Task: estimate the derived from first-order quasi-harmonic phonons in HSE06 (with r2SCAN's k-mesh correction) result for orthorhombic AlCNSi (space group Pmn21, No. 31).
Answer: HSE06 thermoelastic relaxation strength Δ at 300 K 1.82 parts per thousand

Task: estimate the r2SCAN, intrinsic part, bands filled at 300 K result for orthorhombic B3CoMo3 (space group Cmcm, No. 63).
Answer: r²SCAN intrinsic SHC for a spin current polarized along its flow direction 180 ħ/e S/cm and intrinsic spin Hall conductivity calculated with r²SCAN -215 ħ/e S/cm

Q: What does r2SCAN+rVV10 give for the tetragonal BaCu2KTe4 (107) surface (space group I4mm, No. 107)?
A: The surface energy is 0.5 J m⁻².

Q: What does DFT-PBEsol give for the (111) surface of TbScTe (space group P4/nmm)?
A: The work function φ is 3.3 eV.

Task: estimate the DFT-HSE06 result for orthorhombic CuNOSi (space group Pmc21, No. 26).
Answer: enthalpy of formation -1.4 eV atom⁻¹

Q: What does at 0 K, r2SCAN+rVV10 give for hexagonal CaHIS (space group P63mc, No. 186)?
A: The largest clamped electro-optic coefficient is 4.16 pm/V, the max. n³r^S is 25.9 pm/V and the maximum clamped electro-optic figure of merit n³r/ε (ε along the field) is 5.31 pm/V.

Q: What does phonons at Γ and the response to a field (r2SCAN+rVV10) give for monoclinic P8Sr5 (space group C2/m, No. 12)?
A: The static dielectric constant used in AMSET is 17.1 and the effective polar optical phonon energy ħω_po is 23 meV.

Task: estimate the r2SCAN+U+rVV10 result for triclinic nickel metavanadate (remark: without scattering by spins).
Answer: BTE-calculated LTC along the a axis at 300 K using r2SCAN+U 7.38 W m⁻¹ K⁻¹, r2SCAN+U phonon thermal conductivity in the b direction at 300 K from the Boltzmann transport equation 6.29 W m⁻¹ K⁻¹, c-axis lattice thermal conductivity at 300 K from the Boltzmann transport equation with r2SCAN+U 6.93 W m⁻¹ K⁻¹, average κ_L at 300 K without isotope scattering (r2SCAN+U, phonon BTE) 6.82 W m⁻¹ K⁻¹ and lattice thermal conductivity along the most conductive direction at 300 K (BTE, r2SCAN+U) 7.91 W m⁻¹ K⁻¹

Task: estimate the r2SCAN+rVV10 result for orthorhombic Au2O7Se2 (space group Pba2, No. 32).
Answer: density ρ 7.03 g/cm³, E_hull (compound itself excluded from the hull) 5 meV/atom and cohesive energy per atom 3.50 eV atom⁻¹

Q: What does the Bethe-Salpeter equation for an X-ray absorption spectrum (on r2SCAN's bands) give for NaLi3(NH2)4 (space group I-4)?
A: The σ_abs at the first N K-edge XAS peak (BSE) is 1.35 Mb.

Q: What does r2SCAN+U give for ilmenite-type MnGeO3 (space group R-3)?
A: The site magnetic moment (max.) is 4.16 μB, the magnetisation μ_0M is 0.00 T and the energy of the lowest non-ferromagnetic order relative to the ferromagnetic state is -41 meV per magnetic atom.
In experiments on MnGeO3 (R-3), the ordered moment is 4.6 μB (for Mn, at 4.2 K, by neutron diffraction, on a powder).

Task: estimate the r2SCAN+rVV10 result for the (110) surface of HgCdBe2S4 (space group I-42m).
Answer: surface energy 0.6 J m⁻²